Computed values

We ran CHGNet 0.3.0 (machine-learned potential) on ordered Sn0.125Ge0.875 [Cm] (+2% biaxial strain in the (001) plane) and found that its energy relative to the unstrained cell is 1.175 meV/atom and its mean in-plane stress, positive in tension is 0.346 GPa. When CdLiF3 [Pm-3m] is calculated with PBE, the density is 3.400 g/cm³, the mean distance to the nearest neighbour is 2.391 Å, the lattice constant a is 4.416 Å and the mean distance from the Li site to its 12 nearest neighbours is 3.123 Å. When HfSiO4 [F-43m] is calculated with HSE06@PBE, the computed smallest direct gap is 6.399 eV. We ran rVV10 on GaB2N2P [Amm2] and found that its formation energy is -0.25 eV per atom. We ran SevenNet-0 (machine-learned potential) on GaMg14Li [Amm2] and found that its volume is 22.1 Å³ per atom. When SnZrMn2O6 [R3] is calculated with r2SCAN, the largest spin moment on one atom is 4.488 μB. We ran PBEsol on Cu2Nd2Mg [P4/mbm] (-2.4% biaxial strain in the (001) plane) and found that its lattice constant a is 7.380 Å, its lattice constant c is 4.015 Å, its density is 6.679 g/cm³, its mean distance to the nearest neighbour is 2.780 Å, its shortest distance from Nd to its first shell of neighbours is 2.941 Å and its longest distance from Nd to its first shell of neighbours is 2.980 Å. When unstrained Cu2Nd2Mg (P4/mbm) is measured, a = 7.783, c = 3.84 Å (diffraction). When ZrHf3S5Se3 [Pm] (+3% uniaxial strain along [100]) is calculated with PBE+D3(BJ), the lattice constant a is 6.505 Å, the lattice constant b is 3.634 Å, the lattice constant c is 11.70 Å, the density is 6.149 g/cm³, the mean distance to the nearest neighbour is 2.574 Å and the shortest distance from Zr to its first shell of neighbours is 2.552 Å. When ordered Ge0.2Si0.8 [R-3m] is calculated with PBEsol, the formation energy is 0.01 eV per atom. We ran rigid-ion Morse (force field) on ordered Ge0.5Si0.5O2 [P2] (-1% uniaxial strain along [001]) (remark: doubtful: the cell may not be fully relaxed) and found that its volume is 14.3 Å³ per atom. We ran PBEsol on In2Sc4YN7 [Cm] (+1.2% uniaxial strain along [010]) and found that its mean electron effective mass is 0.38 electron masses. When Bh CoPt [P-6m2] (at 8 GPa) is calculated with PBEsol, the volume is 12.7 Å³ per atom. When CoPt (P4/mmm) at ambient pressure is measured, the volume is 13.34 Å³/atom (diffraction).